Calculations on Mn₂SiO₄ olivine with r2SCAN+U yield a V/N of 12 Å3/atom. In the lab, Mn2SiO4 (Pnma) shows a volume of 11.61 Å³/atom (diffraction).
Calculations on Sr₃Li₄P₄ [Immm] with the RPA on formation and cohesion (on r2SCAN's orbitals) yield a cohesive energy in the random-phase approximation of 3.23 eV atom⁻¹ and a random-phase-approximation (RPA) formation energy of -1.08 eV atom⁻¹.
Calculations on P [C2/m] with r2SCAN+rVV10 yield a bulk modulus B0 of 9 GPa. In experiments on P (red), the bulk modulus is 10.9 GPa (298 K).
With r2SCAN+rVV10, we obtain for NaCoS₂O₈ [C2/m] (no spin) a calculated density of 3.43 g/cm^3 and an atomisation energy per atom of 4.49 eV atom⁻¹.